First-principles data

DFT (r2SCAN) run on Sc6Co6Ni16Al (Fm-3m) finished: V/N = 12.9 Å3/atom
r2SCAN+rVV10 run on TlCoS2 (R-3m) finished: V/N = 18.4 Å3/atom
r2SCAN+U run on LiCrCl2F (C2/c) finished: V/N = 18.2 Å3/atom
r2SCAN+U run on LiNiPO4 (Pc) finished: V/N = 11.6 Å3/atom; vs lab value: LiNiPO4 (Pnma): volume 9.81 Å³/atom (diffraction)
DFT (r2SCAN) run on AgAuIn6Bi2 (P4mm) finished: V/N = 27.1 Å3/atom
DFT (r2SCAN) run on RbKCr2Se2 (P4mm) finished: V/N = 26.0 Å3/atom
DFT-PBE run on ErAuGe (P63mc) finished: V/N = 20.8 Å3/atom
r2SCAN+U run on Ca2Fe2O5 (Cmce) finished: V/N = 12.0 Å3/atom; vs lab value: Ca2Fe2O5 (Pnma): volume 12.46 Å³/atom (300 K, diffraction)
r2SCAN+U run on VO2 (Cm) finished: V/N = 9.7 Å3/atom; vs lab value: VO2 (P21/c): volume 9.84 Å³/atom (diffraction)
DFT (r2SCAN) run on SrRh2Sb2 (P4/nmm), nonmagnetic calculation finished: V/N = 22.1 Å3/atom
hybrid DFT (HSE06) run on K2Pt3S4 (R-3m) finished: V/N = 26.0 Å3/atom
r2SCAN+rVV10 run on Cs2AuBrF8 (Immm) finished: V/N = 18.2 Å3/atom
r2SCAN+U run on NiMn2(BO3)2 (P21212) finished: V/N = 10.0 Å3/atom
r2SCAN+U run on MgMnO2 (P4/mmm) finished: V/N = 10.2 Å3/atom
DFT-PBE run on NaSrSb (Pnma) finished: V/N = 32.5 Å3/atom
hybrid DFT (HSE06) run on Na2CuTaSe4 (P-42m) finished: V/N = 37.0 Å3/atom